Calculated properties

Formula & Symmetry & Theory & Result & experimental value \\
\hline
Ti$_2$Na$_2$As$_2$O & I4/mmm, #139 & revPBE+D3 & unit cell dimension a 4.014 angstrom; unit-cell edge length c 14.783 angstrom & a = 4.07, c = 15.288 Å (anti-K2NiF4 type) \\
NiYSi$_3$ & Cmmm, #65 & LDA & unit cell dimension a 3.871 angstrom; b-axis lattice constant 20.706 angstrom; unit-cell edge length c 3.889 angstrom & a = 3.93, b = 21.021, c = 3.96 Å (single crystal, single-crystal X-ray diffraction, on the paper's own axes) \\
InCsTe$_2$ & C2/c, #15 & vdW-DF2 & unit cell dimension a 12.937 angstrom; b-axis lattice constant 12.936 angstrom; unit-cell edge length c 18.683 angstrom; β 99.86 ° & - \\
tetradymite-type Sb$_2$Te$_2$Se & R-3m, #166 & optB88-vdW & unit cell dimension a 4.258 angstrom; unit-cell edge length c 30.262 angstrom & a = 4.178, c = 29.896 Å (rhombohedral tetradymite, 300 K, hexagonal setting, powder XRD) \\
1T-TiTe$_2$ & - & r2SCAN-L & unit cell dimension a 3.807 angstrom; unit-cell edge length c 6.920 angstrom & a = 3.778 Å (CdI2 type) \\
3C-SiC & F-43m & rev-vdW-DF2 & unit cell dimension a 4.373 angstrom & a = 4.36 Å (β (cubic)) \\
GaYBa$_2$Te$_5$ & Cmc2$_1$, #36 & BEEF-vdW & unit cell dimension a 4.534 angstrom; b-axis lattice constant 20.666 angstrom; unit-cell edge length c 14.338 angstrom & a = 4.441, b = 20.035, c = 14.053 Å (153 K, diffraction, on the paper's own axes) \\
AlO$_2$H & Pmn2$_1$, #31 & optB86b-vdW & unit cell dimension a 2.850 angstrom; b-axis lattice constant 4.234 angstrom; unit-cell edge length c 4.738 angstrom & a = 2.83 Å (single crystal, 295 K, single-crystal X-ray diffraction, on the paper's own axes) \\
tetragonal AuCsBr3 perovskite & #139 & r2SCAN+rVV10 & unit cell dimension a 7.677 angstrom; unit-cell edge length c 11.260 angstrom & a = 7.787 Å (tetragonal distorted perovskite, single crystal, 298 K, single-crystal X-ray diffraction) \\
W$_2$BiSmO$_9$ & Pnma, #62 & MS2 & unit cell dimension a 32.470 angstrom; b-axis lattice constant 5.661 angstrom; unit-cell edge length c 3.977 angstrom & a = 32.38, b = 5.664, c = 3.996 Å (293 K, diffraction, on the paper's own axes) \\
LaAu & Pnma & BEEF-vdW & unit cell dimension a 7.627 angstrom; b-axis lattice constant 4.986 angstrom; unit-cell edge length c 6.025 angstrom & a = 7.605 Å (single crystal, 295 K, single-crystal X-ray diffraction, on the paper's own axes) \\
orthorhombic CuGeO3 & Pmma & LDA & unit cell dimension a 8.087 angstrom; b-axis lattice constant 2.938 angstrom; unit-cell edge length c 4.783 angstrom & a = 4.81, b = 8.47, c = 2.941 Å (orthorhombic uniform (undistorted) phase, 300 K, Pbmm setting, diffraction, on the paper's own axes) \\
cubic Lu$_2$O$_3$ & - & r2SCAN+rVV10 & unit cell dimension a 10.328 angstrom & a = 10.391 Å (X-ray powder diffraction) \\
CuP2 & P21/c & revTPSS & unit cell dimension a 5.762 angstrom; b-axis lattice constant 4.775 angstrom; unit-cell edge length c 7.429 angstrom; β 113.05 ° & a = 5.8, b = 4.806, c = 7.526 Å (X-ray diffraction, on the paper's own axes) \\
ScRh3 & Pm-3m & MS2 & unit cell dimension a 3.885 angstrom & a = 3.898 Å (diffraction) \\
wolframite-type MgMoO4 & P2/c & r2SCAN & unit cell dimension a 4.691 angstrom; b-axis lattice constant 5.701 angstrom; unit-cell edge length c 4.884 angstrom; β 89.98 ° & - \\